In<sub>2</sub>Ga<sub>3</sub>P<sub>2</sub>As<sub>3</sub> (Imm2), -2% biaxial strain parallel to (001); SCAN; theoretical minimum direct energy gap 0.595 eV
Sc<sub>3</sub>N<sub>2</sub> (C2/m); PET-OMat-S (machine-learned potential); cell volume per atom 14.3 A^3/atom
BaAs2 (P21/m); DFT (PBEsol); θ<sub>D</sub> from elastic constants 195.6 K
Sr<sub>2</sub>Ir<sub>3</sub>Ge (R-3m); HSE06 hybrid DFT; electronic DOS in a window of about ±0.2 eV centered on the Fermi energy 0.443 states/eV per atom
sodium yttrium sulfide (I4<sub>1</sub>/amd); DSH; theoretical bandgap 3.73 eV; vs expt.: NaYS2 (R-3m): band gap 4.01 eV (doped, band edge in photoluminescence excitation)
Na<sub>2</sub>CdGeS<sub>4</sub> (I-4); SCAN+rVV10; E<sub>f</sub> -0.95 eV/atom
HgCdSSe (P6<sub>3</sub>mc); r2SCAN meta-GGA; cell volume per atom 27.4 A^3/atom
LiIrS<sub>2</sub> (R-3m); HSE06 hybrid DFT; theoretical minimum direct energy gap 2.300 eV
Ir<sub>5</sub>Ni (P4/mmm); HISS; cell volume per atom 13.3 A^3/atom
rocksalt gallium(II) telluride, +1.5% biaxial strain parallel to (001); r2SCAN meta-GGA (remark: without LO-TO splitting); highest-frequency Γ mode without LO–TO splitting 94 cm⁻¹; vs expt.: unstrained GaTe (monoclinic layered, C2/m): highest zone-centre phonon 283 cm⁻¹ (single crystal, 300 K, micro-Raman)
K3MgCdBiO6 (C2); MS1 (remark: doubtful: it includes the strain energy of another functional's geometry); E<sub>f</sub> -1.54 eV/atom
WTiSe<sub>3</sub>Te (P3m1); rVV10; min. optical phonon freq. at Γ (imag. as negative) 13.04 cm⁻¹